Calculated properties

formula, symmetry, case, lab value, method, remark, result
CdMn2SnO6, "R3, #146", -, -, DFT (PBEsol), -, maximum spin magnetic moment on a single atom 3.808 Bohr magnetons
TiMoGe, Pmm2, -, -, WC, -, calculated energy gap 0.00 eV
c-BN, -, +2% [001] uniaxial strain, "BN (hexagonal (h-BN), P63/mmc): smallest direct gap 6.4 eV (film, 300 K, photocurrent spectroscopy)", ωB97X, -, calculated lowest direct band-gap energy E_dir 15.66 eV
InGdPtGe2, "I-4m2, #119", -, -, DFT (PBEsol), without LO-TO splitting, highest-frequency Γ mode without LO–TO splitting 241 cm^-1